KBiS$_2$ in R$\bar{3}$m, No. 166, neutral vacant bismuth site, relative to the pure elements, supercell of 28 atoms
functional: DFT (r2SCAN)
defect formation energy: 4.84 eV

SnO$_2$ (0001) surface in P3$_2$21, No. 154, t$_{film}$ = 10.6 Å
functional: SCAN
calculated band gap: 2.08 eV
experimental value: bulk SnO2 (rutile, P42/mnm): band gap 3.5 eV

Ta in Im-3m, (001) surface, 6.6 Å film
functional: DFT-PBEsol
surface energy: 3.04 J/m²
experimental value: Ta (bcc, Im-3m): mean surface energy 2.8 J/m²

face-centered cubic Pd (110) surface, t$_{film}$ = 6.8 Å
functional: DFT-PBEsol
work function: 4.84 eV
experimental value: work function 5.07 eV ((110) face, from a review of measurements)

ordered AlAs$_{0.5}$P$_{0.5}$ in P$\bar{4}$m2, No. 115, aluminum-site gallium, 1 in every 16 substituted
functional: mBJ
calculated widest gap near the Fermi level: 2.031 eV
calculated gap between filled and empty levels: 2.031 eV

rutile-type ZrO$_2$ in P4$_2$/mnm, No. 136
functional: DFT-PBE
calculated band gap: 3.42 eV
experimental value: ZrO2 (phase not stated): band gap 5.8 eV (gate oxide)

BaCd$_2$Sb$_2$ (11$\bar{2}$0) surface in P$\bar{3}$m1, No. 164, t$_{film}$ = 4.9 Å
functional: DFT-PBE
ionization potential: 4.14 eV

In3GaN3As in P3m1, (11-20) surface, 3.6 Å film
functional: DFT-PBEsol
surface energy: 0.51 J/m²

RuCuAl2 in Cmme, (110) surface, 6.5 Å film
functional: PET-OMAD-S (machine-learned potential)
surface energy: 1.80 J/m²

HfTaNbC$_3$ in I4mm, No. 107, niobium-site molybdenum, 1 in every 5 substituted
functional: DFT (r2SCAN)
lattice constant a: 3.195 Å
lattice constant c: 13.54 Å
mean distance from the doped site to its 6 nearest neighbours: 2.273 Å
change in volume per atom: -0.396 %

ordered Hf$_{0.25}$Zr$_{0.75}$S$_2$ in P1, No. 1
functional: DFT-PBE
remark: doubtful: it includes the strain energy of another functional's geometry
energy of mixing from ZrS2 and HfS2 in the Pca21 structure: 0.043 meV/atom

ferroelectric LiNbO$_3$ (11$\bar{2}$0) surface, t$_{film}$ = 10.4 Å
functional: HSE06@PBE
electron affinity: 2.81 eV
experimental value: LiNbO3 (R3c): electron affinity 1.5 eV

ordered In$_{0.5}$Ga$_{0.5}$Te in P$\bar{6}$m2, No. 187
functional: DFT (LDA)
calculated gap between filled and empty levels: 0.051 eV

MgCu$_3$ (11$\bar{2}$0) surface in R$\bar{3}$m, No. 166, t$_{film}$ = 6.8 Å
functional: revPBE
density of states within about 0.2 eV of the Fermi level: 0.334 states/eV per atom

BaSrTi$_2$O$_6$ in R3m, No. 160, neutral vacant titanium site (site 1 of 2), relative to the pure elements, supercell of 30 atoms
functional: DFT-PBE
defect formation energy: 14.27 eV

BiSbTe3 in R3m, sheet, 2 layers
functional: PBEsol+D3(BJ)
electron affinity: 4.25 eV

ordered In$_{0.8}$Ga$_{0.2}$Te (100) surface in C2/m, No. 12, t$_{film}$ = 12.4 Å
functional: DFT-PBEsol
surface energy: 0.41 J/m²

θ-TaN in P$\bar{6}$m2, No. 187, neutral vacant nitrogen site, 36 atoms per supercell
functional: DFT-PBEsol
remark: doubtful
density of states within about 0.4 eV of the Fermi level: 0.166 states/eV per atom

ZrTaSnSe6 in P3m1, neutral Se interstitial, 36-atom cell
functional: r²SCAN+D3(BJ)
largest shift of a host atom: 1.182 Å

AsP in R3m, (11-20) surface, 21.8 Å film
functional: DFT-PBEsol
mean distance to the nearest neighbour: 2.370 Å
distance between the film's outermost nuclei: 19.91 Å
shortest distance between two atoms: 2.291 Å

V3C2F in P-4m2, Sn substituting for V (4-fold site), 8.33% Sn
functional: DFT (LDA)
density of states within about 0.4 eV of the Fermi level: 0.869 states/eV per atom
spin polarisation near the Fermi level: 5.74 %
net spin moment of the cell: 2.633 μB
largest spin moment on one atom: 0.422 μB

Zr$_5$GaSn$_3$ in P6$_3$/mcm, No. 193
functional: DFT (LDA)
density of states within about 0.4 eV of the Fermi level: 0.573 states/eV per atom

HfTiN (100) surface in Cmmm, No. 65, t$_{film}$ = 13.9 Å
functional: DFT (r2SCAN)
work function: 3.62 eV

PdNiGe$_2$, thin film exposing the (100) face, ca. 9 Å thick, in the ordered crystal's own setting
functional: DFT-PBEsol
work function: 4.69 eV

CsSc$_3$Au$_2$Te$_6$ (110) surface in C2/m, No. 12, t$_{film}$ = 4.0 Å
functional: optB88-vdW
remark: doubtful: it includes the strain energy of another functional's geometry
surface energy: 0.46 J/m²

Al$_3$NPAs (11$\bar{2}$0) surface in P3m1, No. 156, t$_{film}$ = 5.5 Å
functional: HSEsol
calculated band gap: 1.37 eV

Ta$_2$CSe (010) surface in Imm2, No. 44, t$_{film}$ = 9.7 Å
functional: DFT (r2SCAN)
remark: doubtful: it includes the strain energy of another functional's geometry
surface energy: 2.17 J/m²

CoCu in P-6m2
functional: DFT-PBE
bulk modulus: 167 GPa

ZrTe$_2$ in P$\bar{3}$m1, No. 164, free-standing 2D crystal, 2-layer slab
functional: PBE+D3(BJ)
mean distance to the nearest neighbour: 2.886 Å
height between the outermost atoms: 10.25 Å
mean spacing of the layers: 6.582 Å

Pt$_3$SeS$_5$, free-standing 2D crystal
functional: DFT-PBE
calculated band gap: 1.68 eV

GaPO$_4$ (100) surface in I$\bar{4}$, No. 82, t$_{film}$ = 7.4 Å
functional: WC
electron affinity: 5.36 eV

In4Te3S in Pm
functional: RPBE
remark: doubtful: the gap is so narrow that the bands may be inverted
mean electron mass: 0.13 electron masses